| Formula | Space group | System | Theory | Remark | Result | experiment |
|---|---|---|---|---|---|---|
| Cs2YbBrCl3 | Cmme | - | MACE-MPA-0 (machine-learned potential) | - | polycrystalline shear wave velocity 1.450 km s⁻¹; Debye characteristic temperature from elastic data 141.9 K | - |
| Heusler TaCo2Al | - | +1% (110) biaxial strain | DFT (r2SCAN) | - | near-Fermi-level density of states (DOS, window half-width ≈ 0.2 eV) 0.202 states/eV per atom; Fermi-surface average of v_F 4.883 10⁵ m/s; spin polarisation near the Fermi level 100 %; largest on-site spin moment 1.163 Bohr magnetons | unstrained TaCo2Al (Fm-3m): ordered moment 0.75 μB (for Co) |
| tetragonal FePt3Ni12 | #123 | at 4 GPa | EAM (force field) | - | V/N 11 Å3/atom | - |
| MnSnS4 | P2/m | spins alternating (100) planes | rev-vdW-DF2 | - | near-Fermi-level density of states (DOS, window half-width ≈ 0.4 eV) 0.275 states/eV per atom; largest on-site spin moment 2.764 Bohr magnetons; energy relative to the FM-initialized state -5.06 meV per Mn atom | - |
| tetragonal Ba2MnWO6 | #139 | - | hybrid DFT (HSE06) | not the ground state | E_f -2.6 eV/atom | - |
| K2NiF4-type Ba2SnO4 | - | at 3 GPa | AM05 | - | average electron effective mass 0.39 m0 | - |
| tetragonal ordered PdPtSi0.75Ge0.25 | #107 | - | DFT (LDA) | - | near-Fermi-level density of states (DOS, window half-width ≈ 0.4 eV) 0.210 states/eV per atom | - |
| triclinic V9O17 | #2 | -0.75% (001) biaxial strain | DFT (LDA) | - | spin polarisation near the Fermi level 63.04 % | - |
| triclinic Li2HgSiS3Se | #1 | - | PBEsol+D3(BJ) | - | calculated VBM–CBM gap 2.3 eV | - |
| tetragonal LaPtAsO | #129 | - | DFT (r2SCAN) | - | near-Fermi-level density of states (DOS, window half-width ≈ 0.2 eV) 0.359 states/eV per atom | - |
| Pt2SnSi2 | P63/mmc | - | hybrid DFT (HSE06) | - | E_f -0.7 eV/atom | - |
| tetragonal V7Ge | #139 | - | PET-OMat-S (machine-learned potential) | - | V/N 14 Å3/atom | - |
| hexagonal Mo2Ir3Co3 | #187 | - | PBEsol+DMFT | - | largest paramagnetic-state d-shell local moment at long times 0.405 Bohr magnetons; maximum short-time (τ = 0) d-shell moment 1.774 Bohr magnetons; m*/m_band 1.535 | - |
| cubic Mg2Ge | - | -1% (111) biaxial strain | hybrid DFT (HSE06) | - | calculated lowest direct band-gap energy E_dir 1.712 eV; elastic strain energy 1.778 meV per atom; average in-plane normal stress (+ tensile, − compressive) -1.972 GPa | unstrained Mg2Ge (fluorite, Fm-3m): smallest direct gap 1.6 eV (Γ15 to Γ1 transition, from optical spectra) |
| tetragonal LaGeBi2 | #123 | - | DFT (LDA) | doubtful | near-Fermi-level density of states (DOS, window half-width ≈ 0.2 eV) 0.645 states/eV per atom; Fermi-surface average of v_F 6.431 10⁵ m/s | - |
| monoclinic KVO2 | #12 | in the KCrO2 lattice | vdW-DF2 | - | calculated VBM–CBM gap 0.0 eV | - |